zirconium vanadium carbide (Zr3V3C4) (space group P3m1), fixed Zr3Ti3C4 cell by DFT-PBEsol (remark: doubtful) → D(E) averaged from about 0.2 eV below to about 0.2 eV above E_F 0.564 states/eV per atom
CuScOSe (space group Pmm2) by MACE-MPA-0 (machine-learned potential) → volume 16.2 Å3/atom
indium aluminum nitride (In2AlN3) (space group Cmc2_1) by DFT-PBEsol → effective mass of electrons 0.11 m_0
Pb-Sn-Bi compound PbSnBi2 (space group R3m), under 6 GPa by DFT-PBE → D(E) averaged from about 0.2 eV below to about 0.2 eV above E_F 0.527 states/eV per atom
Ga5AsSb4 (space group I-4m2) by DFT-r2SCAN (remark: doubtful: the gap is so narrow that the bands may be crossed or inverted) → calculated smallest direct gap 0.058 eV; vs experimental value: GaAs0.2Sb0.8 (alloy, F-43m): band gap = 0.68 eV (polycrystal, 300 K, optical)
chromium cobalt germanide (Cr2Co5Ge5) (space group Cmcm) by DFT-PBE → volume 13.0 Å3/atom
gold bromide (AuBr) (space group P4_2/ncm) by DFT (LDA) → incompressibility 25 GPa
LiNbO3 (space group P21/c), +3% uniaxial strain along [010] by DFT-PBEsol → volume 12.0 Å3/atom; vs experimental value: unstrained LiNbO3 (R3c): volume = 10.63 Å³/atom (293 K, diffraction)
Sr-Hf-Mn-Ga compound SrHfMn2Ga10 (space group Pmmm), +2.4% biaxial (001) strain at constant perpendicular cell length by MACE-MPA-0 (machine-learned potential) → strain energy 9.616 meV per atom, mean biaxial stress (tension positive) 3.249 GPa
orthorhombic SiSe2 (space group Ibam), -1.5% biaxial strain in the (100) plane by GLLB-SC → effective mass of electrons 0.68 m_0
CdH2O2, nanosheet by DFT-r2SCAN → lowest Γ-point phonon frequency excluding acoustic modes (imaginary reported as negative) 226.7 cm^-1
PbK2GeO4 (space group C2) by SevenNet-0+D3(BJ) (machine-learned potential) → formation energy -1.68 eV/atom
lutetium yttrium aluminum oxide (LuYAl2O6) (space group R32), under 6 GPa by MS2 → hole conductivity effective mass (directional harmonic mean) 0.908 m_0
barium strontium zirconium oxide (BaSrZr2O6) (space group R3m) by MACE-MPA-0 (machine-learned potential) → lowest Γ-point phonon frequency excluding acoustic modes (imaginary reported as negative) -135.0 cm^-1
AgYOS (space group P3m1) by DFT-PBEsol → cell parameter a 4.714 Å, unit-cell edge length c 4.532 Å, volumetric mass density 4.662 g/cm3, avg. NN distance r_NN 2.206 Å
hexagonal La2O3 (space group P-3m1), uniaxial [11-20] strain of +2% by DFT-PBEsol → mean transverse strain ε_trans -0.790 %
NbSi2C3 (space group I-4m2) by DFT-r2SCAN → volume 11.7 Å3/atom
TiHfSrBaO6 (space group Pmmm), uniaxial [001] strain of +0.75% by DFT-r2SCAN → calculated E_gap 2.72 eV
LuFeBC (space group P4mm) by DFT-PBEsol → D(E) averaged from about 0.2 eV below to about 0.2 eV above E_F 0.613 states/eV per atom, spin polarisation of the electronic states near the Fermi level -52.49 %, maximum atom-resolved spin moment 1.355 Bohr magnetons
barium lanthanum iron oxide (Ba2LaFe3O9) (space group P-3m1), under 5 GPa by DFT-PBE → D(E) averaged from about 0.4 eV below to about 0.4 eV above E_F 0.291 states/eV per atom, spin polarisation of the electronic states near the Fermi level -43.24 %, maximum atom-resolved spin moment 2.816 Bohr magnetons
cubic LaAlO3 (space group Pm-3m), +1.5% uniaxial strain along [110] by DFT-PBE → strain energy 2.399 meV per atom, σ (uniaxial, tension positive) 4.712 GPa
ZrHf2SiO8 (space group I-4m2), -1.5% equibiaxial strain in (001) by vdW-DF-cx → effective mass of electrons 0.57 m_0
PtPdSi2 (space group Pmn21), +2.25% shear strain between [001] and [100] by DFT-PBEsol → avg. NN distance r_NN 2.422 Å, minimum first-shell distance around Pt 2.430 Å, maximum first-shell Pt–neighbour separation r_max 2.911 Å
hafnium titanium silicide (HfTiSi2) (space group Pmn2_1) by DFT-PBE → maximum first-shell Ti–neighbour separation r_max 2.767 Å
GeSi5 (space group Pm) by DFT-PBE → calculated E_gap 0.47 eV
zirconium hafnium oxide (Zr4HfO10) (space group R-3m) by DFT-PBE → hole conductivity effective mass (directional harmonic mean) 0.715 m_0
LaGeAlTiO6 (space group F-43m) by DFT-HSE06 → calculated E_gap 4.08 eV
Rh-Co compound RhCo (space group Pm-3m) by MACE-MPA-0 (machine-learned potential) → formation energy 0.18 eV/atom
La5LuO9 (space group Cm) by DFT-r2SCAN → mean Lu-site bond distance (CN = 7) 2.461 Å
rutile TiO2, +1.5% equibiaxial strain in (100) by GW (G0W0@PBE) → calculated smallest direct gap 3.158 eV; vs experimental value: unstrained TiO2 (rutile, P42/mnm): smallest direct gap = 3.2 eV
Janus SnSSe by vdW-DF-cx → volume 24.2 Å3/atom
tantalum rhenium molybdenum phosphide (TaReMo2P4) (space group Pmm2) by DFT-r2SCAN → D(E) averaged from about 0.2 eV below to about 0.2 eV above E_F 0.342 states/eV per atom